First-principles data

DFT (PBEsol) predicts that trigonal ordered CuGa₀.₅Al₀.₅O₂ (No. 164) has a lowest zone-centre optic mode frequency (negative when imaginary) of 60.99 cm⁻¹, a mean electronic dielectric constant ε_∞ of 5.787, a static refractive index n(0) averaged over directions of 2.406 and an optical anisotropy Δn (n_e − n_o) of -0.319.

PBE+U predicts that monoclinic Fe₄O₇Sr (No. 15) has a cell length a of 13.95 Å, a lattice parameter b of 9.479 Å, a cell parameter along the c axis of 5.833 Å and an angle between the a and c axes of the conventional cell of 106.6 deg.

GFN1-xTB (tight binding) predicts that monoclinic B₆N₅Sb (No. 8) has a K_0 of 242 GPa.

PBE+rVV10L gives tetragonal Al₂Ga (No. 139) a computed band gap E_g of 0.00 eV.

DFT (PBEsol) gives monoclinic Ge₂IrNi₃Si₂ (No. 6) a volume of 13.1 Å³ per atom.

DFT (PBEsol) predicts that rhombohedral NiPd (No. 166) has a mean density of states in a window of roughly ±0.2 eV centred on E_F of 1.588 states/eV per atom, a Fermi velocity averaged over the Fermi surface of 2.947 10⁵ m/s, a spin polarisation in the vicinity of the Fermi level of -77.63 %, a highest spin moment of any atom of 0.858 μ_B and an E − E(C2/m) of 35.66 meV atom⁻¹.

DFT (PBE) gives hexagonal C₃Nb₂Ta (No. 187) (at the lattice parameters of TaNb₂N₃) a mean density of states in a window of roughly ±0.2 eV centred on E_F of 0.743 states/eV per atom, a Voigt–Reuss–Hill shear modulus of 134.0 GPa, a polycrystalline Young's modulus (Hill) of 356.2 GPa, a c11 of 576.0 GPa, a c12 of 245.4 GPa and a c13 of 176.3 GPa.

MACE-MPA-0 (machine-learned potential) gives trigonal HgMnSeTe (No. 156) a volume of 31.5 Å³ per atom.

r2SCAN meta-GGA gives rhombohedral AlInO₃ (No. 161) (remark: doubtful) a cell parameter along the c axis of 13.32 Å.

DFT (PBEsol) gives hexagonal ordered Si₀.₅Sn₀.₅ (No. 186) a cell length a of 4.237 Å, a cell parameter along the c axis of 20.78 Å, a ρ of 4.525 g/cm3, an avg. NN distance r_NN of 2.593 Å, a smallest first-neighbour distance of silicon of 2.591 Å and a first-shell Si bond distance (max.) of 2.610 Å.

DFT (PBEsol) gives corundum-type Ga₂O₃ a lowest zone-centre optic mode frequency (negative when imaginary) of 152.3 cm⁻¹, a mean electronic dielectric constant ε_∞ of 4.438, a static refractive index n(0) averaged over directions of 2.107 and an optical anisotropy Δn (n_e − n_o) of -0.031. When it is measured, the electronic permittivity is 3.69 (α, corundum). When Ga2O3 (R-3c) is measured, the refractive index is 2.01 (film, 269 nm, at 633 nm, spectroscopic ellipsometry).

PBEsol0 predicts that tetragonal HgIn₂Te₄ (No. 82) has a computed band gap E_g of 1.73 eV. As measured, HgIn2Te4 (I-4) has a band gap of 0.86 eV (defect chalcopyrite, 298 K, structure assignment uncertain).

rigid-ion Morse (force field) predicts that tetragonal CaO₇Sr₂Ti₂ (No. 107) (biaxial ε_∥ = +2.25%, (100) plane) has a volume of 13.1 Å³ per atom.

PBE+D3(BJ) gives a sheet of AlCdInSe₄ (at the lattice parameters of CdInAlS₄) (remark: doubtful) an EA of 4.02 eV.

SevenNet-l3i5 (machine-learned potential) predicts that hexagonal C₃InNb₄ (No. 194) (under uniaxial strain of +1.6% in the [0001] direction) has a strain energy E_s of 2.984 meV atom⁻¹ and an axial stress under uniaxial loading (tensile positive) of 4.375 GPa.

SevenNet-0 (machine-learned potential) gives tetragonal ordered Cs₀.₅Li₀.₅AuCl₃ (No. 119) (at a pressure of 3 GPa) a volume of 26.8 Å³ per atom.